Within PBE+D3(BJ), Al4P2BiSb (space group Pmm2) (+2.4% uniaxial strain along [010]) is found to have a mean atomic volume of 25.5 Å³/atom. Within GGA-PBE, Ge3Sn (space group R3m) (-1.5% uniaxial strain along [11-20]) is found to have a mean atomic volume of 26.7 Å³/atom. Within r2SCAN+rVV10, In4TeSe2S (space group P3m1) is found to have a mean atomic volume of 30.1 Å³/atom. PtCuAl2 (space group P-3m1) was studied in PET-OMAD-S (machine-learned potential), where its mean atomic volume equals 15.9 Å³/atom. RbCsTeI6 (space group F-43m) was studied in PET-OMat-S (machine-learned potential), where its mean atomic volume equals 48.4 Å³/atom. ZnW6SiSe6 (space group P-6) (at 6 GPa) was studied in GGA-PBE, where its mean atomic volume equals 17.6 Å³/atom. As measured, GeTe (Fm-3m) has a volume of 27.27 Å³/atom (diffraction). cubic germanium monotelluride was studied in PBE+SOC, where its mean atomic volume equals 27.2 Å³/atom. Within LDA, cadmium silicon arsenide (space group Aem2) is found to have a mean atomic volume of 23.4 Å³/atom. Experimentally, unstrained ScAlO3 (Pnma) has a volume of 9.30 Å³/atom (293 K, diffraction). Within GGA-PBE, scandium aluminate (space group R3c) (+1.2% uniaxial strain along [11-20]) is found to have a mean atomic volume of 10.1 Å³/atom. SnCdZn3Ag3 (space group Pmm2) (+0.8% biaxial strain in the (100) plane) was studied in MACE-MPA-0 (machine-learned potential), where its mean atomic volume equals 19.3 Å³/atom. Experiment gives MgF2 (P42/mnm) a volume of 10.73 Å³/atom (diffraction). fluorite magnesium fluoride was studied in PW91, where its mean atomic volume equals 10.3 Å³/atom. Measurements on SiC (R3m) find a volume of 10.33 Å³/atom (diffraction). SiC (space group C2/m) was studied in GGA-PBEsol, where its mean atomic volume equals 10.8 Å³/atom.